According to SCAN, chromium(III) oxide chloride (CrOCl) (space group P2/c, no. 13) (remark: doubtful) has a me* of 2.31 m_e.

At the PBE+U level, CuFeZr2O6 (space group R3, no. 146) shows a maximum atom-resolved spin moment of 4.159 μ_B.

According to LDA, rutile SnO2 (space group P42/mnm) (+3% uniaxial strain along [001], other dimensions held) has a lowest zone-centre optic mode frequency (negative when imaginary) of 121.3 cm⁻¹.

At the WC level, Co2FeAl (space group Fm-3m, no. 225) (+1.5% axial strain along [001] at fixed cross-section) shows an average band velocity magnitude at EF of 6.164 10⁵ m/s and a maximum atom-resolved spin moment of 2.770 μ_B. In experiments on CoFe0.5Al0.5 (Pm-3m), the ordered moment is 2.68 μB (film, 10 nm, for Fe, 300 K, XMCD sum rules).

At the LDA level, eta-diiron carbide shows a DOS near EF (about ±0.2 eV) of 0.795 states/eV per atom, a spin polarization around the Fermi energy of -54.13 % and a maximum atom-resolved spin moment of 1.703 μ_B.

At the LDA level, GaInSb2 (space group P3m1) (+1% biaxial strain in the (0001) plane) shows a DOS near EF (about ±0.2 eV) of 0.035 states/eV per atom, an energy difference ΔE with respect to the unstrained lattice of 1.946 meV atom⁻¹ and a mean in-plane normal stress in the tension-positive convention of 1.033 GPa.

At the RPBE level, body-centered cubic elemental tantalum ((001) biaxial strain, ε = +1.5%) shows a DOS near EF (about ±0.2 eV) of 1.387 states/eV per atom, an average band velocity magnitude at EF of 5.655 10⁵ m/s, an energy difference ΔE with respect to the unstrained lattice of 5.777 meV atom⁻¹ and a mean in-plane normal stress in the tension-positive convention of 3.062 GPa.

According to HSE03, a sheet of HgSnCl4 has a theoretical lowest direct bandgap of 2.953 eV.

At the LAK level, Mg5Au (space group R32) shows a ΔHf of -0.18 eV/atom.

According to PBEsol, Pt3Mg3Sn2 (space group Pmm2, no. 25) (remark: doubtful: it includes the strain energy of another functional's geometry) has a ΔHf of -0.39 eV/atom.

According to LDA, stishovite (SiO2) (space group P42/mnm) has a volume per atom of 7.7 Å³ per atom. Experimentally, it has a volume of 7.79 Å³/atom (diffraction).

According to r²SCAN, NaPb2LaTi4O12 (space group P-42m) has a me* of 0.72 m_e.

At the PBE+D3(BJ) level, AlGa3N4 (space group Imm2, no. 44) shows a calculated density of 4.641 g/cm^3, an avg. NN distance rNN of 1.841 Å, an a-axis lattice constant of 3.201 Å, a b-axis lattice constant of 11.80 Å, a c of 5.536 Å and an average distance from the Ga site to its 3 nearest neighbors of 1.855 Å.

At the LDA (VWN) level, NbW2MoSi8 (space group P2/m) shows a DOS near EF (about ±0.4 eV) of 0.213 states/eV per atom.

At the PBE+U level, YNi3Al4O12 (space group Im-3, no. 204) shows a ΔHf of -2.55 eV/atom.

According to PBEsol, Pb2Si3C3Sn2 (space group R3m) (at 12 GPa) has a volume per atom of 16.5 Å³ per atom.